Computed values

compound & space group & system & theory & remark & result & experimental value \\
\hline
intermetallic Sr₂MgZn & Fm3̄m & (110) face, 11.2 Å film & TM & - & density of states within about 0.2 eV of the Fermi level 0.962 states/eV per atom & - \\
intermetallic Pd₃Au₂AgSn₆ & C2/m & (100) face, 19.8 Å film & r²SCAN & - & density of states within about 0.2 eV of the Fermi level 0.355 states/eV per atom & - \\
titanium vanadium nitride (TiVN) & P4/nmm & - & BEEF-vdW & - & density of states within about 0.2 eV of the Fermi level 0.497 states/eV per atom & - \\
barium scandium oxide (Ba₂ScO₄) & I4/mmm & (100) face, 8.3 Å film & r²SCAN & - & density of states within about 0.2 eV of the Fermi level 1.078 states/eV per atom & - \\
intermetallic Ti₂WAl & P4/mmm & (110) face, 9.1 Å film & optB88-vdW & - & density of states within about 0.2 eV of the Fermi level 1.003 states/eV per atom & - \\
intermetallic V₂MoFe & Fm3̄m & (110) face, 8.3 Å film & HISS+SOC & - & density of states within about 0.2 eV of the Fermi level 0.483 states/eV per atom & - \\
intermetallic ScRuIn & - & (101̄0)-oriented slab, about 11 Å thick (on the ordered crystal's own axes), with Si for the outermost In & r²SCAN & - & density of states within about 0.2 eV of the Fermi level 0.629 states/eV per atom & - \\
chromium palladium arsenide (CrPdAs) & Pnma & (001) face, 3.8 Å film & GGA-PBEsol & - & density of states within about 0.2 eV of the Fermi level 0.767 states/eV per atom; spin polarisation near the Fermi level 30.69 %; largest spin moment on one atom 3.288 μB & - \\
intermetallic Ta₃Nb₄ & I4/mmm & (110) face, 7.0 Å film & GGA-PBEsol & - & density of states within about 0.2 eV of the Fermi level 1.269 states/eV per atom & - \\
MgTiAu4 & P4/mmm & - & GGA-PBEsol & - & density of states within about 0.2 eV of the Fermi level 0.729 states/eV per atom; shear modulus (Hill average) 28.01 GPa; Young's modulus (Hill average) 78.89 GPa; elastic constant C11 151.7 GPa; elastic constant C12 151.2 GPa; elastic constant C13 115.4 GPa & - \\
alpha-Co & P6₃/mmc & - & LDA (VWN) & - & density of states within about 0.2 eV of the Fermi level 0.883 states/eV per atom; spin polarisation near the Fermi level -56.23 %; largest spin moment on one atom 1.584 μB & ordered moment = 1.71 μB (powder, for Co) \\
intermetallic Sc₄FeRh₃ & I4/mmm & (100) face, 4.5 Å film & HSE & - & density of states within about 0.2 eV of the Fermi level 0.505 states/eV per atom; spin polarisation near the Fermi level -2.43 %; largest spin moment on one atom 2.977 μB & - \\
intermetallic V₃Rh₇ & C2/m & (110) face, 14.5 Å film & vdW-DF3-opt2 & - & density of states within about 0.2 eV of the Fermi level 0.978 states/eV per atom & - \\
intermetallic Ta₄Pd & Fmmm & (001) face, 11.1 Å film & GGA-PBEsol & - & density of states within about 0.2 eV of the Fermi level 0.929 states/eV per atom & - \\
MnAu3 & P63/mmc & (0001) surface, 11.7 Å film & HSE & not the ground state & density of states within about 0.2 eV of the Fermi level 0.270 states/eV per atom; largest spin moment on one atom 4.625 μB & - \\
intermetallic MgSc₂In & Pmmm & (110) face, 7.7 Å film & r2SCAN+SOC & - & density of states within about 0.2 eV of the Fermi level 1.197 states/eV per atom & - \\
CrTi₂CN₂ & Immm & - & HISS & - & density of states within about 0.2 eV of the Fermi level 0.138 states/eV per atom; spin polarisation near the Fermi level -45.03 %; largest spin moment on one atom 2.524 μB & - \\
YB & Cmcm & (100) surface, 3.5 Å film & GGA-PBEsol & doubtful & density of states within about 0.2 eV of the Fermi level 0.640 states/eV per atom & - \\
intermetallic NbW₂Mo & - & (010)-oriented slab, about 9 Å thick (on the ordered crystal's own axes), with V for the outermost Mo & HSE & - & density of states within about 0.2 eV of the Fermi level 0.565 states/eV per atom & - \\
intermetallic Zr₂Ag₃ & I4/mmm & (110) face, 7.1 Å film & HSE03 & - & density of states within about 0.2 eV of the Fermi level 0.754 states/eV per atom & - \\
intermetallic Mg₃AuZn₂ & P4/mmm & (110) face, 7.0 Å film & BEEF-vdW & doubtful & density of states within about 0.2 eV of the Fermi level 0.453 states/eV per atom & - \\
strontium scandium zirconium oxide (Sr₂ScZrO₆) & P2₁/c & (010) face, 5.8 Å film & GGA-PBEsol & - & density of states within about 0.2 eV of the Fermi level 0.955 states/eV per atom & - \\
intermetallic YAg₈ & I4/mmm & (110) face, 6.2 Å film & GGA-PBEsol & - & density of states within about 0.2 eV of the Fermi level 0.399 states/eV per atom & - \\
Fe3Si4 & C2/m & - & GGA-PBEsol & - & density of states within about 0.2 eV of the Fermi level 0.836 states/eV per atom; spin polarisation near the Fermi level 0.58 %; shear modulus (Hill average) 83.73 GPa; Young's modulus (Hill average) 218.2 GPa; largest spin moment on one atom 0.349 μB; Poisson's ratio (Hill average) 0.303 & - \\